La3Y3InGa2Ge3 in C2, +3% biaxial strain in the (001) plane; GGA-PBEsol (remark: without LO-TO splitting); highest zone-center phonon frequency 182 cm⁻¹
triclinic Cs₃RbAs₄H₄ in P1, triclinic, under an applied pressure of 2 GPa; GGA-PBEsol (remark: without LO-TO splitting); highest zone-center phonon frequency 1931 cm⁻¹
orthorhombic InAl₄P₅ in Imm2, orthorhombic, [100], [001] shear strain component = +6.75%; GGA-PBEsol (remark: without LO-TO splitting); highest zone-center phonon frequency 446 cm⁻¹
Sn3Ge3N8 in R-3m; r2SCAN meta-GGA (remark: without LO-TO splitting); highest zone-center phonon frequency 818 cm⁻¹
rhombohedral MgBeZn₂Se₄ in R3m, rhombohedral; HSE06 hybrid DFT (remark: without LO-TO splitting); highest zone-center phonon frequency 535 cm⁻¹
tetragonal TaTi₂Mo₅ in I4/mmm, tetragonal; r2SCAN meta-GGA (remark: without LO-TO splitting); highest zone-center phonon frequency 294 cm⁻¹
NaCl-type sodium bromide, uniaxially strained by +1% along [110]; GGA-PBEsol (remark: without LO-TO splitting); highest zone-center phonon frequency 140 cm⁻¹ [experiment: NaBr (Fm-3m): highest zone-centre phonon = 135 cm⁻¹ (film, far-infrared transmission)]
Mg2PN3 in Cmc21, +2% biaxial strain in the (100) plane; GGA-PBEsol (remark: without LO-TO splitting); highest zone-center phonon frequency 972 cm⁻¹